Computed values

When a neutral vacancy on the S sublattice in CaS (R-3m) (+1.2% biaxial strain in the (111) plane, 32-atom supercell) is calculated with HSE06@PBE, the calculated maximum gap around the Fermi energy is 2.581 eV and the calculated HOMO-LUMO energy gap ΔEHL is 1.003 eV. In the lab, undoped CaS (Fm-3m) shows a band gap of 4.43 eV.
We ran r2SCAN on C on the N site (next to 6 Zr) in HfZr5N6 (C2/m) (dopant: C, 16.7%) and found that its unit cell dimension a is 16.89 Å, its lattice parameter b is 3.249 Å, its unit-cell parameter c is 5.639 Å, its average distance from the dopant site to its 6 nearest neighbors is 2.285 Å and its relative change in mean atomic volume is 1.479 %.
We ran PBEsol on a (110)-oriented film of AlP (thickness ≈ 10 Å, As substituted for the outermost P) and found that its CBM depth below vacuum is 4.7 eV.
We ran PBE0@PBE on the (100) surface plane of ordered GaAs0.8Sb0.2 (Imm2) (d_slab = 8.2 Å) and found that its CBM depth below vacuum is 3.4 eV.
We ran PBE on the (100) surface of Al5P4As (I-4) (4.4 Å film) and found that its calculated band gap is 0.8 eV.
When Zr substituting for Ge in a sheet of GeSe2 (1 in 12) is calculated with PBEsol, the work function is 5.8 eV.
When the (100) surface plane of tetragonal ZrO2 (d_slab = 9.1 Å) is calculated with PBE0@PBE, the calculated direct band gap is 5.679 eV. In experiments on ZrO2 (tetragonal, P42/nmc), the smallest direct gap is 5.87 eV (film, nanostructure, 5 nm layers in Al2O3 nanolaminate, Al2O3 absorption subtracted, optical transmission and reflection).
When Ga6P3Sb2As (C2) is calculated with PET-OMat-S+D3(BJ) (machine-learned potential), the cell volume per atom is 23 Å³ per atom.